Computed values

Q: What does SevenNet-0 (machine-learned potential) give for NbO8V3 in P2/m?
A: The shear modulus (Hill average) is 57.54 GPa and the Young's modulus (Hill average) is 154.8 GPa.

Q: What does hybrid DFT (HSE06) give for a nanosheet of Ge2Sc2Se5 in P-3m1 (N = 2 layers)?
A: The electron affinity is 4.74 eV.

Q: What does DFT-LDA give for H2InNaO2 in C2 (remark: doubtful)?
A: The volume is 11.2 Å³ per atom.

Task: estimate the DFT (PBE) result for GdKOSe in R3m.
Answer: formation energy -2.11 eV per atom

Q: What does DFT (PBE) give for the (100) surface of Ga2In3Sb5 in C2 (slab thickness = 10.1 Å)?
A: The electron affinity is 4.01 eV.

Q: What does DFT (PBE) give for the (100) surface of Al4Cu3 in C2/m (slab thickness = 13.0 Å)?
A: The surface energy is 1.02 J/m².

Task: estimate the DFT (PBEsol) result for Pb4Sb in P-1.
Answer: density of states within about 0.4 eV of the Fermi level 0.564 states/eV per atom

Q: What does rev-vdW-DF2 give for Ge2SSe in Pmn21?
A: The calculated widest gap near the Fermi level is 0.775 eV and the calculated gap between filled and empty levels is 0.775 eV.
In the lab, Ge2SSe (alloy, Pnma) shows a band gap of 1.28 eV (optical absorption).

Q: What does DFT (PBE) give for a substitutional I impurity at the Se site in BaCCd2Se in P3m1 (ε_biaxial = -1%, strain plane (0001) in the ordered-cell basis, doping level 1/6)?
A: The lattice constant a is 4.233 Å, the lattice constant c is 7.986 Å, the mean distance from the doped site to its 3 nearest neighbours is 3.248 Å and the change in volume per atom is 2.487 %.

Q: What does PBE+D3(BJ) give for the (001) surface of FLi (slab thickness = 5.9 Å)?
A: The electron affinity is 0.65 eV.
Experimentally, FLi (Fm-3m) has an electron affinity of 1 eV (nanostructure, 15 nm nanocrystalline film on Si(001), not epitaxial, (e).

Task: estimate the MACE-MPA-0 (machine-learned potential) result for CoNiPdRuSi8 in Cm.
Answer: volume 14.4 Å³ per atom

Task: estimate the DFT (PBEsol) result for the (110) surface of B2 AlSc (slab thickness = 21.3 Å).
Answer: density of states within about 0.2 eV of the Fermi level 0.514 states/eV per atom